DFT results

At the r²SCAN+SOC level, Li3BiS4 (space group I-42m) shows a V/N of 22.4 Å3/atom.

At the HSE12 level, IrPd (space group P-6m2) shows a single-crystal elastic constant C13 of 208.5 GPa, a single-crystal elastic constant C33 of 364.1 GPa, a single-crystal elastic constant C44 of 19.45 GPa, a Poisson's ratio (Voigt–Reuss–Hill average) of 0.418, a longitudinal wave velocity of the polycrystalline aggregate of 4.494 km/s and a transverse elastic wave velocity in the polycrystal of 1.684 km/s.

At the r²SCAN-L level, Mg2SnSiN4 (space group I-42m) (20 GPa) shows a calculated smallest valence-to-conduction band gap at the same k-point of 2.755 eV.

At the PBEsol level, Mg2ZrO4 (space group C2/m) shows an electron band mass of 0.74 m₀.

According to GAM, BaPtSn2 (space group R-3m) has a formation energy per atom of -0.50 eV per atom.

According to WC, AgPt (space group P4/nmm) has a N(E) within ~0.2 eV of EF of 0.889 states/eV per atom and a Fermi-surface average of vF of 3.978 10⁵ m/s.

According to OFR2, Ti2CO (space group R3m) has a formation energy per atom of -1.88 eV per atom.

According to HSE06, Si2SnGe (space group Cc) has a calculated Eg of 0.94 eV.

According to PBEsol, Sr2Cu2In (space group Immm) has a lowest optical phonon frequency at Γ (imaginary shown as negative) of 90.43 cm^-1, an electron-phonon coupling constant λ of 0.348 and a 300 K electron mean free path of 6.588 nm.

At the DD-RSH-CAM+SOC level, LaYPd2O5 (space group Pm) shows a calculated Eg of 3.92 eV.

According to r2SCAN, hcp Ba (space group P63/mmc) has a V/N of 65.6 Å3/atom. In the lab, Ba (Im-3m) shows a volume of 63.44 Å³/atom (300 K, diffraction).

According to r2SCAN, TaV2Ru3Co3Pt3 (space group P-1) has a Ta–neighbour distance averaged over the 12 closest atoms of 2.676 angstrom.